Calculated properties

- MgZn2O3 in P3m1, #156, v_{Mg}^{0} (site 2 of 2), periodic cell with 36 atoms: DFT (PBEsol) (remark: doubtful: the moment doesn't fit the electron count, so bands are partly filled on this k-mesh) computed widest gap near the Fermi level 1.406 eV, computed gap between filled and empty levels 0.000 eV; vs experiment: MgZn2O3 (alloy, P63mc): band gap 3.99 eV (film, optical transmission)
- KNaMg2As2 in P4mm, #99, v_{K}^{0}, periodic cell with 24 atoms: HSEsol computed widest gap near the Fermi level 1.476 eV, computed gap between filled and empty levels 0.000 eV, largest spin moment on one atom 0.115 μB
- MgCoGeO4 in Imma, #74, Mg_{Co}^{0}, periodic cell with 28 atoms: hybrid DFT (HSE06) (remark: doubtful) computed widest gap near the Fermi level 3.312 eV
- InAl2Sb2As in P3m1, #156: DFT (PBE) computed widest gap near the Fermi level 0.294 eV, computed gap between filled and empty levels 0.294 eV
- WSSe, Cr_{W} in a sheet, 25% Cr doping: HSEsol (remark: doubtful) computed widest gap near the Fermi level 1.656 eV, computed gap between filled and empty levels 1.656 eV
- Li16Nb2N8O in R-3, #148, Cu_{i}^{0}, periodic cell with 27 atoms: DFT (PBEsol) computed widest gap near the Fermi level 2.154 eV, computed gap between filled and empty levels 0.000 eV
- ZrO2 in P42/nmc, neutral Zr interstitial, 48-atom cell: B3LYP computed widest gap near the Fermi level 3.054 eV, computed gap between filled and empty levels 2.391 eV; vs experiment: undoped ZrO2 (tetragonal, P42/nmc): band gap 5.8 eV
- AlH3 in Pnnm: AM05 computed widest gap near the Fermi level 2.953 eV, computed gap between filled and empty levels 2.953 eV; vs experiment: AlH3 (R-3c): optical gap 3.72 eV (powder, UV-vis diffuse reflectance absorption edge)
- Ga2Al4PAs5 in Cm, #8: DFT-LDA computed widest gap near the Fermi level 0.972 eV, computed gap between filled and empty levels 0.972 eV
- Mo2S3Se in Pm, neutral Mo vacancy (next to 4 S and 2 Se), 36-atom cell: HSE06@PBE computed widest gap near the Fermi level 0.608 eV, computed gap between filled and empty levels 0.418 eV; vs experiment: Mo2S3Se (alloy, P63/mmc): optical gap 1.79 eV (1 layer, photoluminescence)
- GaAl3As4 in P-4m2, #115, Sn_{Ga}, substituted fraction x = 1/4: r²SCAN+rVV10 computed widest gap near the Fermi level 1.352 eV, computed gap between filled and empty levels 0.000 eV; vs experiment: undoped Ga0.25Al0.75As (alloy, F-43m): band gap 2.0 eV (300 K, indirect, Schottky barrier photoresponse)
- MoSe2, Nb substituting for Mo in a sheet, 8.33% Nb: DFT (PBEsol) computed widest gap near the Fermi level 1.501 eV, computed gap between filled and empty levels 0.000 eV